Simulation summary

Q: What does r²SCAN+rVV10 give for Rb3Ho2I9 [P63/m]?
A: The volume is 57.0 Å^3/atom.

Q: What does r²SCAN+rVV10 give for AgRhS2 [P3m1]?
A: The enthalpy of formation is -0.40 eV/atom.

Q: What does r2SCAN give for pyrochlore Ca2Ru2O7?
A: The mass per unit volume is 4.94 g/cm^3, the formation energy with respect to competing phases is 9 meV per atom and the E_coh is 5.31 eV/atom.

Q: What does r²SCAN+U give for MgCo2O4 [P4_122]?
A: The largest atomic magnetic moment is 2.83 Bohr magnetons, the magnetisation μ_0M is 0.00 T and the energy gain of the FM state over the most stable alternative spin configuration is -34 meV per magnetic atom.

Task: estimate the r2SCAN result for orthorhombic LaCrO3.
Answer: volume 11.7 Å^3/atom
In experiments on it, the volume is 11.71 Å³/atom (298 K, diffraction).

Task: estimate the r2SCAN result for ZnGa2GeP4 [I-42m].
Answer: volume 20.1 Å^3/atom

Task: estimate the HSE06 result for KNaTiGeO5 [P1].
Answer: calculated minimum direct band gap 5.47 eV and calculated fundamental gap including spin–orbit effects 5.43 eV

Task: estimate the r2SCAN result for Zr3Al3N [Fd-3m].
Answer: volume 16.5 Å^3/atom

Q: What does HSE06 give for Lu5ScAl6O18 [Pmc2_1]?
A: The calculated bandgap energy is 6.36 eV.

Q: What does a learned potential, on a structure that the potential relaxed and DFT didn't give for Sr7CuPd8F48 [P1]?
A: The mean atomic volume of the structure optimised with a machine-learned potential and not with DFT is 13.99 Å^3/atom, the formation energy from a machine-learning potential on its own relaxed structure without DFT relaxation is -2.291 eV/atom and the MLP-predicted formation energy with respect to competing phases for a structure relaxed by the MLP only, without DFT is 31 meV per atom.

Q: What does HSE06 give for Ca4Pb4FeAl3V4O24 [P-43m]?
A: The mass per unit volume is 6.53 g/cm^3 and the formation energy with respect to competing phases is 170 meV per atom.

Q: What does r2SCAN give for Ba6Ag5 [Immm]?
A: The G is 10 GPa and the modulus of elasticity is 26 GPa.

Q: What does r2SCAN give for ScZrPd2 [Fm-3m]?
A: The enthalpy of formation is -0.74 eV/atom.

Q: What does r2SCAN give for Mn5RuN2 [Cmmm] (remark: the magnetic order is undecided)?
A: The magnetization M is 0.47 μ_B/atom.

Q: What does r2SCAN give for a (31-3)-oriented surface of Al3BN4 [Cm]?
A: The surface energy per unit area is 1.86 J m⁻².

Q: What does r2SCAN give for Ti4C3Bi [P6_3/mmc]?
A: The G is 93 GPa and the modulus of elasticity is 234 GPa.

Q: What does HSE06 give for Ta2NbO7F [Cm]?
A: The calculated minimum direct band gap is 3.95 eV.

Q: What does r2SCAN give for a (211)-oriented surface of Ni5Cu2Zn6 [I-43m] (nonmagnetic calculation)?
A: The surface energy per unit area is 1.67 J m⁻².

Q: What does r2SCAN give for Ta3WSi2 [Fmm2]?
A: The mass per unit volume is 13.89 g/cm^3, the formation energy with respect to competing phases is 74 meV per atom, the E_coh is 7.35 eV/atom and the density of states at the Fermi level is 0.66 per eV per atom.

Task: estimate the r²SCAN+rVV10 result for Cu2HgTeI2 [Cmc2_1].
Answer: G 12 GPa and modulus of elasticity 31 GPa

Q: What does HSE06 give for BeSiAs2 [Pmc2_1]?
A: The calculated bandgap energy is 1.21 eV.

Q: What does the study of a defect (r²SCAN, against HSE06's band edges) give for the H interstitial in Ba3Al3TaSi2O14 [P321]?
A: The defect formation energy E_f (E_F at midgap, most favorable chemical potentials) is 1.01 eV.

Q: What does HSE06 give for Sr3Ga2O5Cl2 [I4/mmm]?
A: The calculated minimum direct band gap is 4.34 eV, the calculated fundamental gap including spin–orbit effects is 3.65 eV, the mass per unit volume is 4.92 g/cm^3 and the formation energy with respect to competing phases is 67 meV per atom.

Q: What does HSE06 give for Sr4Cu2ScInO6Se2 [P2_1/m]?
A: The calculated bandgap energy is 2.49 eV.

Q: What does r²SCAN+rVV10, with faces that a learned potential relaxed and DFT didn't give for Hg2InGa [I-42d] (face: (0 0 1))?
A: The E_form of a 5 nm particle from MLFF-relaxed slabs not re-relaxed in DFT is 0.165 eV/atom.

Task: estimate the r²SCAN+U+rVV10 result for NiVTcO7 [R-3].
Answer: mass per unit volume 4.36 g/cm^3 and formation energy with respect to competing phases 13 meV per atom

Q: What does r2SCAN give for the (110) surface of Hf3O3N2 [Cmc21]?
A: The surface energy per unit area is 1.22 J m⁻².

Task: estimate the scattering in proportion to the density of states in r²SCAN with spin-orbit coupling result for K3Cu3W2S7 [P2_1] (temperature: 300).
Answer: thermoelectric power of the undoped compound at room temperature, with relaxation time inversely proportional to the density of states -130 μV/K

Task: estimate the r2SCAN result for a neutral Ga vacancy in Mo3Ga2B4 [Immm] (Ga-rich).
Answer: formation energy -0.11 eV

Task: estimate the r²SCAN+rVV10 result for Sc2Ge3Br12 [P-3].
Answer: magnetization M 0.00 μ_B/atom

Q: What does r2SCAN give for InAl2P3 [Cc]?
A: The mass per unit volume is 3.29 g/cm^3, the formation energy with respect to competing phases is 3 meV per atom and the E_coh is 3.92 eV/atom.

Q: What does HSE06 give for Hg2CdZnSeS3 [Cm]?
A: The calculated minimum direct band gap is 1.17 eV.